How well do first-principles methods describe NaCl-type NpSb?

Lattice constant a: experiment: 6.248 Å (NaCl type); 6.254 Å (NaCl type) | calculated: GGA-PBEsol 6.118 Å
Volume: experiment: 30.58 Å³/atom (diffraction) | calculated: MACE-MPA-0 (machine-learned potential) 30.25 Å³/atom; r²SCAN 31.16 Å³/atom; GGA-PBE 30.58 Å³/atom; SevenNet-0 (machine-learned potential) 30.05 Å³/atom; r2SCAN+rVV10 31.42 Å³/atom; optB88-vdW 30.47 Å³/atom; MS-PBEl 29.58 Å³/atom; HSE12s 30 Å³/atom; PET-OMat-S (machine-learned potential) 30.61 Å³/atom; HSE06 30.16 Å³/atom; GGA-PBEsol 28.62 Å³/atom